DFT results

Compound & Symmetry & Case & Functional & Remark & Highest optical phonon frequency at Γ [cm-1] & measured \\
\hline
Ta2NbWRu2 intermetallic & No. 65 & +3% axial strain along [001] at fixed cross-section & hybrid DFT (HSE06) & without LO-TO splitting & 230 & - \\
HfSeTe & No. 156 & 4.5 GPa & r²SCAN+rVV10 & without LO-TO splitting & 217 & - \\
niobium ruthenium germanide (NbRuGe) & No. 187 & - & PET-MAD-S 1.6 (machine-learned potential) & without LO-TO splitting & 243 & - \\
magnesium orthogermanate & No. 74 & - & PET-OMat-S (machine-learned potential) & without LO-TO splitting & 751 & Mg2GeO4 (Fd-3m): highest zone-centre phonon 777 cm⁻¹ (powder, Raman) \\
B2 cobalt monoaluminide & No. 221 & +1% (111) biaxial strain & DFT (PBEsol) & without LO-TO splitting & 345 & - \\
monoclinic WO3 & P21/c & -2% uniaxial strain along [100] & hybrid DFT (HSE06) & doubtful: the cell isn't fully relaxed; without LO-TO splitting & 1110 & - \\
AgCuCdSnTe4 & I-4 & on the lattice of AgCuZnSnTe4 & DFT (r2SCAN) & without LO-TO splitting & 197 & - \\
molybdic anhydride & No. 9 & - & DFT (PBEsol) & without LO-TO splitting & 1016 & MoO3 (orthorhombic alpha, Pnma): highest zone-centre phonon 994 cm⁻¹ (powder, micro-Raman) \\